Calculated properties

Q: What does r²SCAN give for silver chromium disulfide (R3m, No. 160)?
A: The volume is 18 Å³ per atom.
When AgCrS2 (R3m) is measured, the volume is 17.93 Å³/atom (4 K, diffraction).

Q: What does PET-OMat-S+D3(BJ) (machine-learned potential) give for Ba2SrZr2SnO9 (P3m1) (at 12 GPa)?
A: The volume is 14 Å³ per atom.

Q: What does PET-OMat-S (machine-learned potential) give for NaLaAg10 (P6/mmm)?
A: The volume is 22 Å³ per atom.

Task: estimate the GGA-PBEsol result for GeTiO$_4$ (Cmmm, No. 65).
Answer: volume 10 Å³ per atom